First-principles data

| Formula | Symmetry | System | lab value | Theory | Remark | Result |
|---|---|---|---|---|---|---|
| Li3AgIn2Cl6 | C2 | - | - | HSEsol | doubtful: it includes the strain energy of another functional's geometry | enthalpy of mixing ΔH_mix from the Immm end members Li2InCl3 and Ag2InCl3 2.973 meV atom⁻¹ |
| Y3AuZn2 | P4/mmm | - | - | MACE-MPA-0 (machine-learned potential) | - | single-crystal elastic constant C44 39.17 GPa; Poisson's ratio ν_H in the Hill approximation 0.282; polycrystalline P-wave velocity 3.904 km s⁻¹; S-wave velocity of the polycrystalline material 2.151 km s⁻¹; θ_D^el 250.4 K |
| NbPt2 | Fd-3m | on the lattice of NbCo2 | - | SG4 | - | lowest optical phonon frequency at Γ (imaginary shown as negative) -98.85 1/cm |
| A15 Mo3Sn | Pm-3n | - | a = 5.094 Å | r2SCAN | - | unit-cell edge length a 5.098 angstrom; calculated density 10.19 g/cc; mean nearest-neighbour (NN) spacing 2.624 angstrom; avg. distance from Sn to its 12 NNs 2.850 angstrom |
| 2H-chromium disulfide | - | +5.4% shear strain between [11-20] and [0001] | - | HSE06+D3 | - | mean nearest-neighbour (NN) spacing 2.247 angstrom; d_min(S–first shell) 2.247 angstrom; first-shell S bond distance (max.) 2.248 angstrom |
| ZrAuCu | P-6m2 | - | - | EAM (force field) | - | lowest optical phonon frequency at Γ (imaginary shown as negative) -38.27 1/cm |
| Ag3In | P-6m2 | - | - | N12-SX | doubtful | Fermi-surface average of v_F 13.58 10⁵ m/s |
| ordered Mg0.5Cd0.25Hg0.25Se | I-42m | - | - | PBEsol | doubtful | average high-frequency dielectric constant 6.848; directionally averaged long-wavelength refractive index 2.617 |
| InZrTe | P4/nmm | - | - | MACE-MPA-0 (machine-learned potential) | doubtful: it relaxed to a cell whose proportions differ from the given one's by over 8% | single-crystal elastic constant C11 45.89 GPa; single-crystal elastic constant C12 75.49 GPa; single-crystal elastic constant C13 25.98 GPa; single-crystal elastic constant C33 48.00 GPa; single-crystal elastic constant C44 -9.58 GPa |
| SrRhF6 | R-3 | - | - | vdW-DF-cx | doubtful: it includes the strain energy of another functional's geometry | ΔH_f -2.60 eV atom⁻¹ |
| CsRbAl2S4 | C2 | - | - | r2SCAN | - | ε_s 7.7 |
| SbNO | Cc | - | - | r2SCAN | - | calculated electronic band gap 1.72 eV |
| TiHf2CN2 | I4mm | - | - | PET-OMAD-S (machine-learned potential) | - | volume 11.1 Å³ per atom |
| ZnSiPSb | I212121 | on the lattice of ZnSiPAs | - | ωB97X | - | calculated electronic band gap 5.02 eV |
| Cd5Se3Te2 | Imm2 | +0.8% biaxial strain in the (010) plane | - | r2SCAN | - | lowest optical phonon frequency at Γ (imaginary shown as negative) 30.21 1/cm |
| CrAu3 | Pm-3m | - | - | r²SCAN-L | - | volume 17.5 Å³ per atom |